DFT results

Task: estimate the DFT (LDA) result for SnGeSe2 [Pmc21].
Answer: theoretical band gap 0.34 eV

Q: What does DFT-PBE give for BIr6ScTa [F-43m, #216]?
A: The formation energy is -0.70 eV/atom.

Q: What does PET-OMAD-S (machine-learned potential) give for C3PbSi3Sn [P3m1, #156] (remark: without LO-TO splitting)?
A: The highest zone-center phonon is 833 cm-1.

Task: estimate the r2SCAN+D3(BJ) result for ReS4W [Cm, #8].
Answer: density of states within about 0.2 eV of the Fermi level 0.450 states/eV per atom

Task: estimate the DFT (LDA) result for CdMgO3Sn [P4mm, #99].
Answer: theoretical band gap 0.84 eV

Q: What does SevenNet-0 (machine-learned potential) give for Cd2MgO6Zn3 [C222, #21] (+1.5% shear strain between [100] and [010])?
A: The energy relative to the unstrained cell is 0.509 meV/atom and the shear stress is 0.787 GPa.

Task: estimate the SevenNet-0+D3(BJ) (machine-learned potential) result for BiLiO3 [R-3, #148] (on the lattice of LiNbO3) (remark: without LO-TO splitting).
Answer: highest zone-center phonon 613 cm-1

Task: estimate the DFT-PBEsol result for HfSi4Ta [Amm2, #38] (on the lattice of TiTaSi4).
Answer: density of states within about 0.2 eV of the Fermi level 0.389 states/eV per atom

Q: What does rev-vdW-DF2 give for Mo4Se3Te5 [Pm, #6] (-3% biaxial strain in the (001) plane, other dimensions held)?
A: The mean in-plane stress, positive in tension is -6.054 GPa.

Task: estimate the MACE-MPA-0 (machine-learned potential) result for AsGa4PSb2 [Ama2, #40].
Answer: volume 25.6 Å³/atom

Q: What does DFT-PBE give for PtCoGeSi [P21/m]?
A: The volume is 14.2 Å³/atom.

Q: What does DFT (r2SCAN) give for Ce2HfO6 [Immm, #71] (remark: doubtful: it includes the strain energy of another functional's geometry)?
A: The energy relative to the P-3m1 structure is 8.48 meV/atom.

Q: What does DFT-PBE give for BiSb [R3m, #160]?
A: The lattice constant a is 4.487 Å, the lattice constant c is 11.83 Å, the density is 7.988 g/cm³ and the mean distance to the nearest neighbour is 3.033 Å.
Measurements on BiSb (R-3m) find a density of 8.392 g/cm³ (284.15 K, specific gravity of Bi-Sb alloy).

Q: What does DFT-PBE give for Mo3W [P2/m, #10] (+1.5% uniaxial strain along [100])?
A: The density of states within about 0.2 eV of the Fermi level is 0.577 states/eV per atom, the mean Fermi velocity is 7.057 10⁵ m/s, the energy relative to the unstrained cell is 2.821 meV/atom and the uniaxial stress, positive in tension is 4.015 GPa.

Task: estimate the Stillinger-Weber (force field) result for a sheet of MoSSe (-1% biaxial strain in its plane) (remark: without LO-TO splitting).
Answer: highest zone-center phonon 480 cm-1

Q: What does DFT-PBE give for MgSe3Zn2 [P3m1, #156]?
A: The bulk modulus is 53 GPa.

Q: What does DFT-PBEsol give for Ga2InN6Sc3 [Cm, #8]?
A: The formation energy is -1.02 eV/atom.

Task: estimate the PET-OMat-S (machine-learned potential) result for BaMgO6ReSr [F-43m, #216] (+1.5% uniaxial strain along [001]).
Answer: energy relative to the unstrained cell 1.321 meV/atom and uniaxial stress, positive in tension 2.085 GPa

Task: estimate the DFT (LDA) result for CaCdZn4O6 [Cm] (remark: doubtful: it includes the strain energy of another functional's geometry).
Answer: formation energy -1.72 eV/atom

Q: What does DFT-PBE give for Ni3Pb2S2 [R-3m, #166] (+3% biaxial strain in the (0001) plane, other dimensions held)?
A: The energy relative to the unstrained cell is 11.33 meV/atom and the mean in-plane stress, positive in tension is 3.304 GPa.

Task: estimate the SCAN result for I2Mn [C2/m, #12].
Answer: theoretical band gap 2.19 eV
In the lab, I2Mn (P-3m1) shows a band gap of 4.4 eV (film, 1 layer, scanning tunnelling microscopy and spectroscopy).

Q: What does DFT (r2SCAN) give for cubic CsGeI3 [Pm-3m]?
A: The bulk modulus is 20 GPa.

Task: estimate the DFT-PBEsol result for CuRh [Cmmm, #65] (at 6 GPa).
Answer: theoretical band gap 0.00 eV

Q: What does r2SCAN+D3(BJ) give for Se3Sn2Te [P-3m1, #164] (on the lattice of Pt2Se3Te) (remark: doubtful)?
A: The density of states within about 0.4 eV of the Fermi level is 0.265 states/eV per atom.